- hcp Cu (P63/mmc), +1% uniaxial strain along [11-20]: EAM (force field) (remark: without LO-TO splitting) highest phonon wavenumber at q = 0 (without LO–TO splitting) 255 cm-1
- strontium titanate (SrTiO3) (No. 38): GW (G0W0 from PBE) computed direct band gap 3.806 eV [measured: SrTiO3 (perovskite, Pm-3m): smallest direct gap 3.75 eV (ellipsometry)]
- W3VSi8 (No. 12): DFT (PBEsol) computed VBM–CBM gap 0.0 eV
- Cs3Rb5O4 (Cm), Cm order with 42% unlike pairs: SevenNet-0 (machine-learned potential) (remark: doubtful: it relaxed to a cell whose proportions differ from the given one's by over 8%) cell volume per atom 39 Å3/atom
- Ni3Pd (Fm-3m), at 4 GPa: MACE-MPA-0 (machine-learned potential) lowest optical phonon frequency at Γ (imaginary shown as negative) 167.8 cm-1
- TaSnSe4 (No. 164): r2SCAN+rVV10 cell volume per atom 24 Å3/atom
- RuNi2Si6 (No. 139): SevenNet-l3i5 (machine-learned potential) polycrystalline shear modulus in the Voigt-Reuss-Hill approximation 26.28 GPa, VRH Young's modulus 75.02 GPa, C11 202.3 GPa, C12 137.5 GPa, C13 170.4 GPa, C33 205.5 GPa
- V3Fe2Si3 (No. 63): DFT (PBE) E_f -0.4 eV atom⁻¹
- silver orthovanadate (Ag3VO4) (No. 2), +3% (001) biaxial strain: PET-OMAD-S (machine-learned potential) strain energy Es 4.242 meV atom⁻¹, mean biaxial stress (tension positive) 1.598 GPa
- IrNiSi (No. 216): DFT (PBE) (remark: without LO-TO splitting) highest phonon wavenumber at q = 0 (without LO–TO splitting) 256 cm-1
- CoFe (P-6m2), +2.25% shear strain between [0001] and [11-20]: DFT (PBE) (remark: not the ground state) N(E) within ~0.2 eV of EF 1.509 states/eV per atom, spin polarisation near the Fermi level -68.75 %, maximum site-projected spin moment 2.433 Bohr magnetons, strain energy Es 0.355 meV atom⁻¹, shear stress 0.360 GPa [measured: unstrained CoFe (Pm-3m): ordered moment 2.8 μB (for Fe, ordered alloy, approximate, neutron diffraction and magnetization)]
- Ti3Co3Ge2Si (No. 174), under +3% shear between [11-20] and [1-100]: RPBE N(E) within ~0.2 eV of EF 0.754 states/eV per atom